DFT-r2SCAN gives a neutral Cd-site vacancy (next to 4 S) in ordered CdS0.75Se0.25 (space group Pmm2) (32-atom cell, from the pure elements) an E_f of 4.53 eV.
DFT-PBEsol gives VZrC2 (space group P4/mmm) (under +1.5% of biaxial strain in the (001) plane) a length of lattice vector a of 3.191 Å and a c-axis length of 4.352 Å.
PBE+D3(BJ) gives an isolated sheet of 1T-HfSe2 (space group P-3m1) (3 layers) an average distance from each atom to its closest neighbor of 2.668 Å, a vertical height h between the lowest and highest atoms of 15.34 Å and an average spacing between neighboring layers of 6.087 Å.
DFT-PBEsol predicts that a B27 FeB(0 0 1) slab (7.9 Å film) has a γ_surf of 3.30 J/m^2.
DFT (LDA) gives an isolated sheet of BN (space group P-6m2) (1 layer) a calculated band-gap energy of 4.61 eV. As measured, BN (P-6m2) has an optical gap of 6.1 eV (film, 1 layer, 10 K, deep-UV reflectance and photoluminescence).
DFT (LDA) gives TiSi4C5 (space group Cm) a length of lattice vector a of 5.367 Å, a b of 3.099 Å, a c-axis length of 12.96 Å, a density ρ of 3.426 g/cm³, an average distance from each atom to its closest neighbor of 1.890 Å and an average nearest-neighbor distance around Ti (CN = 4) of 1.986 Å.
DFT-r2SCAN predicts that a Pd2Rh(0001) slab (space group P-3m1) (6.7 Å film) has an E_vac − EF of 5.07 eV.
optB88-vdW predicts that substitutional Cd on the Ga site (next to 1 Ga and 3 S) in ordered GaSe0.5S0.5 (space group P-6m2) (1 in 16) (remark: doubtful: it includes the strain energy of another functional's geometry) has a substitution energy of 1.03 eV.
DFT-PBEsol predicts that MoHfSi (space group Pnma) has a volume of 16.2 A^3/atom.
HSE06@PBE predicts that ordered Zn0.25Cd0.75Se0.5S0.5 (space group Pm) has a calculated band-gap energy of 1.66 eV.
DFT-HSE06 gives ordered SrZr0.5Ti0.5O3 (space group I4/m) a calculated largest spacing between adjacent energy levels near the Fermi level of 4.267 eV and a calculated E_LUMO − E_HOMO of 4.267 eV.
SevenNet-l3i5 (machine-learned potential) predicts that substitutional As on the Se site (next to 3 Sb) in BiSb3Se3Te3 (space group Cm) (1 in 9) (remark: doubtful: it includes the strain energy of another functional's geometry) has a substitution energy of 0.70 eV.
PET-OMat-S (machine-learned potential) gives the (010) surface of PtNiGeSi (space group P21/m) (3.6 Å film) a γ_surf of 0.95 J/m^2.
DFT-PBE predicts that an orthorhombic CoTe2(0 0 1) slab (9.8 Å film) has a γ_surf of 0.54 J/m^2.
DFT-r2SCAN predicts that a thin (100)-oriented layer of ordered MoSi0.5Ge0.5 (about 10 Å thick, with V for the outermost Mo) has a density of states within about 0.2 eV of the Fermi energy of 0.730 states/eV per atom.
DFT-PBE gives IrCu2Al3 (space group Cmmm) a density of states within about 0.2 eV of the Fermi energy of 0.242 states/eV per atom.
DFT-PBEsol gives ordered Sc0.25In0.25Al0.5N (space group P2/m) a length of lattice vector a of 5.247 Å, a b of 3.058 Å and a c-axis length of 5.324 Å.
PBE+D3(BJ) gives ordered Bi2S0.5Se0.5Te2 (space group C2/m) a length of lattice vector a of 19.90 Å, a b of 4.272 Å, a c-axis length of 7.398 Å, a density ρ of 7.758 g/cm³, an average distance from each atom to its closest neighbor of 3.031 Å and a β angle of the conventional unit cell of 97.13 deg.
PET-OMat-S (machine-learned potential) predicts that a rock salt YS(0 0 1) slab (space group Fm-3m) (10.9 Å film) has a γ_surf of 0.48 J/m^2.
DFT-HSE06 predicts that an isolated sheet of SnZrS4 (space group P2/m) (3 layers) has a CBM depth below vacuum of 6.28 eV.
DFT-PBEsol predicts that substitutional In on the Si site in orthorhombic PtSi (6.25% In) has a length of lattice vector a of 5.629 Å, a b of 3.608 Å, a c-axis length of 5.963 Å, an avg. dopant–NN distance (8 neighbors) of 2.741 Å and a change in average atomic volume of 1.642 %.
DFT-PBEsol gives a neutral Br interstitial in ordered LiCl0.75Br0.25 (space group C2/m) (under +3% of biaxial strain in the (001) plane ({311} on the underlying cubic axes), 32-atom cell) a maximum host-atom displacement Δr_max of 1.383 Å.
DFT-PBEsol gives neutral antisite Rh on the Co sublattice in CoRh (space group P-6m2) (under +2% of biaxial strain in the (0001) plane, 36-atom cell) a density of states within about 0.4 eV of the Fermi energy of 1.272 states/eV per atom, a spin polarization near the Fermi level of -5.09 %, a total spin magnetic moment of the cell of 40.83 μB and a maximum atom-resolved spin moment of 1.946 μB.
DFT-PBE predicts that a Fe2Cr(0 0 1) slab (space group Fmmm) (17.8 Å film) (remark: not the ground state) has a magnetization M of 1.30 μ_B/atom.